Simulation summary

Task: estimate the DFT-PBE result for Rb₃Na₂Br₅ [I4/mmm, No. 139] (biaxial ε∥ = +3%, (001) plane).
Answer: calculated VBM–CBM gap 3.72 eV

Task: estimate the rev-vdW-DF2 result for manganese phosphorus trisulfide (MnPS₃) [C2/m, No. 12] (-4.5% [100] uniaxial strain).
Answer: a-axis length 5.723 Å, b 10.56 Å, c 6.677 Å, volumetric mass density 3.116 g/cm3, mean NN distance 2.132 Å and smallest first-neighbour distance of phosphorus 2.021 Å
In the lab, MnPS3 (C2/m) shows a = 6.077, b = 10.524, c = 6.796 Å (on the paper's own axes).

Q: What does EAM (force field) give for Fe₅Ni [Cmmm, No. 65] (biaxial ε∥ = -0.75%, (001) plane)?
A: The cell volume per atom is 11.2 A^3/atom.

Q: What does SevenNet-l3i5 (machine-learned potential) give for WMoO₆ [Pmm2, No. 25] (+1.12% [010]/[100] shear strain)?
A: The E_strained − E_unstrained is 0.335 meV/atom and the τ is 0.659 GPa.

Task: estimate the MACE-MPA-0 (machine-learned potential) result for ScMnCo [Amm2, No. 38] (biaxial ε∥ = +2%, (100) plane).
Answer: E_strained − E_unstrained 7.979 meV/atom and average in-plane stress (tensile positive) 4.331 GPa

Task: estimate the DFT-PBEsol result for RuAg [P4/mmm, No. 123] (remark: without LO-TO splitting).
Answer: highest phonon wavenumber at q = 0 (without LO–TO splitting) 215 1/cm

Task: estimate the DFT-PBEsol result for CSi₃ [R3m, No. 160].
Answer: cell volume per atom 14.3 A^3/atom

Q: What does DFT (LDA) give for Hf₄ZrN₅ [R-3m, No. 166] (at a pressure of 6 GPa)?
A: The N(E) within ~0.2 eV of EF is 0.286 states/eV per atom.

Q: What does DFT-PBEsol give for La₂WO₆ [I-42m, No. 121] (biaxial ε∥ = -1%, (001) plane)?
A: The a-axis length is 4.213 Å, the c is 16.39 Å, the volumetric mass density is 6.366 g/cm3, the mean NN distance is 2.059 Å, the smallest first-neighbour distance of tungsten is 1.788 Å and the distance from tungsten to the furthest atom in its first coordination sphere is 1.788 Å.

Q: What does GFN1-xTB (tight binding) give for boron nitride (BN) [P-6m2, No. 187] (+0.5% [11-20] uniaxial strain)?
A: The calculated VBM–CBM gap is 3.96 eV.
In experiments on unstrained BN (P-6m2), the optical gap is 6.04 eV (deep-UV cryogenic micro-photoluminescence of the exciton).

Q: What does DFT (LDA) give for PbHfCSn [P3m1, No. 156]?
A: The N(E) within ~0.4 eV of EF is 0.452 states/eV per atom.

Task: estimate the DFT (r2SCAN) result for SiSn [R-3m, No. 166].
Answer: a-axis length 4.210 Å, c 21.20 Å, volumetric mass density 4.496 g/cm3, mean NN distance 2.555 Å and minimum pair distance r_min around Sn sites 2.592 Å

Q: What does DFT-PBEsol give for MgZn₄S₅ [R3m, No. 160]?
A: The directional harmonic mean hole mass ⟨1/mh*⟩⁻¹ is 0.438 m_0.

Task: estimate the DFT-PBEsol result for TiSi2-type titanium digermanide.
Answer: N(E) within ~0.2 eV of EF 0.360 states/eV per atom

Task: estimate the DFT (r2SCAN) result for PbSi₃C₄ [Cm, No. 8] (cell parameters taken from SnSi₃C₄).
Answer: calculated direct band gap 2.034 eV

Task: estimate the DFT-PBEsol result for Li₂VNbO₆ [R-3, No. 148].
Answer: directional harmonic mean hole mass ⟨1/mh*⟩⁻¹ 1.964 m_0

Q: What does DFT (r2SCAN) give for ZrZn [Pm-3m, No. 221]?
A: The N(E) within ~0.2 eV of EF is 0.232 states/eV per atom and the average band velocity magnitude at EF is 3.509 10⁵ m/s.

Task: estimate the GLLB-SC result for Ga₂BP₃ [Imm2, No. 44] (at a pressure of 10 GPa).
Answer: directional harmonic mean hole mass ⟨1/mh*⟩⁻¹ 0.268 m_0

Q: What does r2SCAN+D3(BJ) give for HgGeO3 [R32] (remark: doubtful: it includes the strain energy of another functional's geometry)?
A: The ΔHf is -1.12 eV per atom.

Q: What does r2SCAN+rVV10 give for TaWS2Se2 [P3m1] (+1.2% biaxial strain in the (0001) plane)?
A: The N(E) within ~0.2 eV of EF is 0.407 states/eV per atom.

Q: What does revPBE give for manganese(II) selenide (MnSe) [P6₃/mmc, No. 194] (at a pressure of 4 GPa) (remark: not the ground state)?
A: The N(E) within ~0.2 eV of EF is 0.572 states/eV per atom, the average band velocity magnitude at EF is 4.276 10⁵ m/s, the spin polarization near EF is 13.96 % and the largest atomic spin magnetic moment is 3.940 Bohr magnetons.

Q: What does DFT (LDA) give for Sc₂GaAlO₆ [P-6m2, No. 187] (remark: doubtful: it includes the strain energy of another functional's geometry)?
A: The ΔHf is -3.51 eV per atom.

Task: estimate the DFT (LDA) result for WMoS2Se2 [Pm] (+1.5% biaxial strain in the (001) plane).
Answer: directional harmonic mean hole mass ⟨1/mh*⟩⁻¹ 0.722 m_0

Task: estimate the GLLB-SC result for ScAgBr₄ [P2/m, No. 10].
Answer: directional harmonic mean hole mass ⟨1/mh*⟩⁻¹ 1.060 m_0

Q: What does DFT-PBE give for corundum-type V2O3 [R-3c] (+2% uniaxial strain along [1-100], other dimensions held)?
A: The N(E) within ~0.2 eV of EF is 0.977 states/eV per atom, the largest atomic spin magnetic moment is 1.126 Bohr magnetons, the E_strained − E_unstrained is 3.580 meV/atom and the tension-positive uniaxial stress is 5.623 GPa.
As measured, unstrained V2O3 (R-3c) has an ordered moment of 1.2 μB (for V).

Q: What does DFT-PBE give for Ta₂Nb₄C₃ [C2/m, No. 12] (ordered, space group C2/m, 39% unlike pairs) (remark: doubtful: it includes the strain energy of another functional's geometry)?
A: The ΔHf is -0.58 eV per atom.

Task: estimate the PET-OMAD-S+D3(BJ) (machine-learned potential) result for BiCu3S3 [R-3].
Answer: cell volume per atom 17.1 A^3/atom
As measured, BiCu3S3 (P212121) has a volume of 19.26 Å³/atom (diffraction).

Q: What does DFT-PBEsol give for Cr6PSb5 [R32]?
A: The cell volume per atom is 18.1 A^3/atom.

Task: estimate the PBE+U result for Bi₂MnO₂F₅ [P-1, No. 2].
Answer: a-axis length 5.774 Å, b 7.217 Å and c 7.768 Å

Task: estimate the DFT-PBEsol result for Al₃PAs₂ [P3m1, No. 156] (biaxially strained by +1% in the (0001) plane, cell otherwise fixed).
Answer: calculated VBM–CBM gap 1.32 eV

Q: What does DFT-PBEsol give for Ba₃ZrTi₂O₉ [Cmm2, No. 35]?
A: The me* is 0.61 m_0.

Q: What does DFT-PBE give for SiO2 [P6222] (+3% biaxial strain in the (0001) plane)?
A: The average in-plane stress (tensile positive) is 4.333 GPa.